Te4AsP3Se2 in Cm by rVV10 -> highest zone-centre vibration of the computed cell 281.4 cm⁻¹
RhVZn in P4/nmm, (001) in-plane biaxial strain of -3%, no out-of-plane cell relaxation by DFT-HSE06 -> computed band gap 0.00 eV
NbTe8VW2 in Imm2 by PET-OMat-S (machine-learned potential) (remark: doubtful: it includes the strain energy of another functional's geometry) -> energy of mixing from WVTe4 and WNbTe4 in the P-6m2 structure -4.387 meV/atom
HgSe6Zn5 in C222 by PET-MAD-S 1.6 (machine-learned potential) -> volume 23.8 Å³/atom
CaH6Mg2 in P4/mmm, +0.8% (110) biaxial strain by DFT-PBEsol -> volume 11.8 Å³/atom
BaSrCa2Pt in P4/mmm by DFT-PBEsol -> volume 38.7 Å³/atom
Ca4ClF7 in Pm by DFT-PBEsol -> mean electronic relative permittivity 2.431, long-wavelength refractive index (mean over directions) 1.559
CIrV2 in R-3m by DFT-PBEsol -> elastic constant C13 173.5 GPa, elastic constant C33 573.9 GPa, elastic constant C44 115.5 GPa, Drude plasma energy (mean over directions) 5.353 eV, Drude plasma energy (in the basal plane) 6.181 eV, Drude plasma energy (along c) 3.089 eV
RbKNaSb in P63mc by r²SCAN0 -> volume 39.2 Å³/atom
MoTa2V3 in R-3m by DFT-PBEsol -> elastic constant C33 344.5 GPa, elastic constant C44 85.50 GPa, Drude plasma energy (mean over directions) 3.467 eV, Drude plasma energy (in the basal plane) 3.243 eV, Drude plasma energy (along c) 3.875 eV, resistivity times mean free path, ρλ (mean over directions) 19.49 10⁻¹⁶ Ω m²
AlF4Ga3S4 in P3m1 by PET-MAD-S 1.6+D3(BJ) (machine-learned potential) -> energy of formation -1.81 eV/atom
BrCl3Ga4 in Cm by r²SCAN+D3(BJ) (remark: doubtful: it relaxed to a cell whose proportions differ from the given one's by over 8%) -> hole mass (harmonic mean over directions) 0.213 m_e, shear modulus (Hill average) 13.36 GPa, Young's modulus (Hill average) 32.31 GPa, highest zone-centre vibration of the computed cell 331.1 cm⁻¹, Poisson's ratio (Hill average) 0.209
AsBPSb in Pmm2 by DFT-r2SCAN -> density of states within about 0.2 eV of the Fermi level 0.180 states/eV per atom, mean Fermi velocity 8.696 10⁵ m/s, Drude plasma energy (mean over directions) 4.351 eV, resistivity times mean free path, ρλ (mean over directions) 25.84 10⁻¹⁶ Ω m²
RuTa2W in Fm-3m by DFT-HSE06 -> energy of formation -0.41 eV/atom
NbPt3Ru6Ta2 in C2/m, pressure: 6 GPa by r²SCAN+rVV10+SOC -> density of states within about 0.4 eV of the Fermi level 0.663 states/eV per atom
Br3ClFr2K2 in Pm by DFT-PBEsol -> bulk modulus 14 GPa
Mo3O12W in Cm, pressure: 6 GPa by DFT-r2SCAN -> volume 13.5 Å³/atom
KZrPO5 in C2/c, on the lattice of AgZrPO5 by DFT-PBEsol (remark: without LO-TO splitting) -> top optical phonon 1076 cm-1
AlN2Sc in R-3m, +4.5% shear deformation between [1-100] and [11-20] by DFT-HSE06 -> computed band gap 1.79 eV
NbCoNiAl in F-43m, +2% uniaxial strain along [111], other dimensions held by optB88-vdW -> density of states within about 0.2 eV of the Fermi level 0.993 states/eV per atom, mean Fermi velocity 2.161 10⁵ m/s, spin polarisation near the Fermi level -27.01 %, largest spin moment on one atom 0.585 μB
CoIO6Sr in P312 by SevenNet-l3i5 (machine-learned potential) -> volume 13.7 Å³/atom
Al2As4Ga3P in R3m by PET-MAD-S 1.6 (machine-learned potential) -> volume 22.3 Å³/atom
CInTa3 in Cmcm by DFT-HSE06 -> energy of formation -0.36 eV/atom
Ge3SeTe2 in Immm by DFT-r2SCAN -> density 6.081 g/cm³, mean distance to the nearest neighbour 2.892 Å, lattice constant a 4.141 Å, lattice constant b 5.873 Å, lattice constant c 12.40 Å, mean distance from the Ge site to its 6 nearest neighbours 2.930 Å
Al3B2P5 in Imm2 by DFT-r2SCAN -> volume 16.7 Å³/atom
Cu2HgIn2Se5 in Cm by DFT-r2SCAN -> computed band gap 0.00 eV
Zr2N2Te in P63/mmc, at 15 GPa by DFT-r2SCAN -> change in volume -8.346 %
O3Pb2Zn in Immm by DFT-PBEsol -> hole mass (harmonic mean over directions) 0.262 m_e
B1 AlN, +1% (001) biaxial strain by LC-ωPBE -> computed smallest direct gap 12.85 eV; vs expt.: AlN (F-43m): smallest direct gap = 5.93 eV (film, spectroscopic ellipsometry)
CaPtSiN in P4/nmm by DFT-HSE06 -> computed band gap 0.00 eV
BiPSe3 in R3m, pressure: 3 GPa by HSE06+D3(BJ) -> volume 21.8 Å³/atom
MgO in Fm-3m, +2.25% uniaxial strain along [111] by rSCAN -> energy relative to the unstrained cell 5.084 meV/atom, uniaxial stress, positive in tension 7.976 GPa